Crystal & Symmetry & Theory & Result & measured \\
\hline
CuAuCl$_6$ & R$\bar{3}$, rhombohedral & PBEsol & elastic constant C44 19.13 GPa; Poisson's ratio (Hill average) 0.268; longitudinal speed of sound in a polycrystal 3.149 km/s; transverse speed of sound in a polycrystal 1.772 km/s; elastic Debye temperature 210.0 K & - \\
BeCaF$_4$ & I4$_1$/a, tetragonal & SevenNet-0 (machine-learned potential) & elastic constant C44 35.81 GPa; Poisson's ratio (Hill average) 0.300; longitudinal speed of sound in a polycrystal 6.401 km/s; transverse speed of sound in a polycrystal 3.418 km/s; elastic Debye temperature 507.6 K & - \\
AlCuAuZr & F$\bar{4}$3m, cubic & PBEsol & elastic constant C44 43.97 GPa; Drude plasma energy (mean over directions) 5.134 eV; resistivity times mean free path, ρλ (mean over directions) 13.31 10⁻¹⁶ Ω m²; Poisson's ratio (Hill average) 0.409; longitudinal speed of sound in a polycrystal 4.389 km/s; transverse speed of sound in a polycrystal 1.719 km/s & - \\
TlLaSTe & R3m & PET-MAD-S 1.6 (machine-learned potential) & elastic constant C44 11.79 GPa; Poisson's ratio (Hill average) 0.278; longitudinal speed of sound in a polycrystal 2.661 km/s; transverse speed of sound in a polycrystal 1.476 km/s; elastic Debye temperature 151.3 K & - \\
ScCuPb & F-43m & PBEsol & elastic constant C44 52.21 GPa; Poisson's ratio (Hill average) 0.254; longitudinal speed of sound in a polycrystal 4.207 km/s; transverse speed of sound in a polycrystal 2.417 km/s; elastic Debye temperature 292.8 K & - \\
IrCo$_3$Sc$_2$ & R$\bar{3}$m, rhombohedral & SevenNet-l3i5 (machine-learned potential) & elastic constant C44 37.98 GPa; Poisson's ratio (Hill average) 0.366; longitudinal speed of sound in a polycrystal 4.975 km/s; transverse speed of sound in a polycrystal 2.287 km/s; elastic Debye temperature 314.5 K & - \\
PdScSi & P$\bar{6}$m2, hexagonal & PET-OMAD-S (machine-learned potential) & elastic constant C44 58.92 GPa; Poisson's ratio (Hill average) 0.277; longitudinal speed of sound in a polycrystal 5.909 km/s; transverse speed of sound in a polycrystal 3.281 km/s; elastic Debye temperature 430.1 K & PdScSi (orthorhombic TiNiSi type, Pnma): Debye temperature 354 K (calorimetric, heat capacity) \\
Cu$_2$Nb & I4/mmm, tetragonal & PET-OMat-S (machine-learned potential) & elastic constant C44 92.89 GPa; Poisson's ratio (Hill average) 0.333; longitudinal speed of sound in a polycrystal 5.095 km/s; transverse speed of sound in a polycrystal 2.549 km/s; elastic Debye temperature 353.0 K & - \\
PtMn$_2$Cr & P4/mmm, tetragonal & PET-OMat-S (machine-learned potential) & elastic constant C44 135.2 GPa; Poisson's ratio (Hill average) 0.158; longitudinal speed of sound in a polycrystal 4.897 km/s; transverse speed of sound in a polycrystal 3.123 km/s; elastic Debye temperature 428.2 K & - \\
Al$_2$NP & R3m, rhombohedral & PET-OMat-S (machine-learned potential) & elastic constant C44 44.98 GPa; Poisson's ratio (Hill average) 0.303; Vickers hardness (empirical estimate) 7.445 GPa; longitudinal speed of sound in a polycrystal 8.041 km/s; transverse speed of sound in a polycrystal 4.277 km/s; elastic Debye temperature 573.9 K & - \\
PbZrHf & P4/nmm, tetragonal & MACE-MPA-0 (machine-learned potential) & elastic constant C44 17.01 GPa; Poisson's ratio (Hill average) 0.382 & - \\
ZnAgHfMg & F$\bar{4}$3m, cubic & BEEF-vdW & elastic constant C44 58.20 GPa; Drude plasma energy (mean over directions) 5.024 eV; resistivity times mean free path, ρλ (mean over directions) 12.59 10⁻¹⁶ Ω m²; Poisson's ratio (Hill average) 0.311; longitudinal speed of sound in a polycrystal 4.040 km/s; transverse speed of sound in a polycrystal 2.116 km/s & - \\